DFT results

- Cu$_2$SnS$_2$Se (Imm2, no. 44): HSE calculated direct band gap 0.579 eV
- AuInTe$_2$ (P1, no. 1): GGA-PBEsol calculated direct band gap 0.678 eV
- InGaZnO4 (R3m), -1% biaxial strain in the (0001) plane: r²SCAN0 calculated direct band gap 4.029 eV [measured: unstrained InGaZnO4 (R-3m): band gap 3.5 eV (single crystal)]
- Cs$_2$Li$_4$PSb (Pmm2, no. 25): QSGW calculated direct band gap 1.984 eV
- LiCd$_2$GaS$_4$ (I$\bar{4}$2m, no. 121): HSE calculated direct band gap 3.073 eV
- Na$_2$MgSiS$_4$ (I$\bar{4}$2m, no. 121): LDA+SOC calculated direct band gap 3.208 eV
- Pb2ScNbO6 (R-3): HSE calculated direct band gap 3.865 eV [measured: Pb2ScNbO6 (alloy, Pm-3m): band gap 3.2 eV (optical absorption edge)]
- ZrHf2SSe5 (P3m1), at 0.5 GPa: LDA calculated direct band gap 0.901 eV
- BeOsGe (I4mm, no. 107), at the lattice parameters of BeOsSi: HSE calculated direct band gap 2.373 eV
- Tl$_2$BaSn$_2$Te$_4$ (C2/m, no. 12): HSE calculated direct band gap 1.161 eV
- Na$_2$PdH$_4$ (I4/mmm, no. 139): HSE12s calculated direct band gap 3.614 eV
- AgGa$_2$AsS$_2$ (I$\bar{4}$m2, no. 119), at 1 GPa: GGA-PBEsol (remark: doubtful: the gap is so narrow that the bands may be crossed or inverted) calculated direct band gap 0.145 eV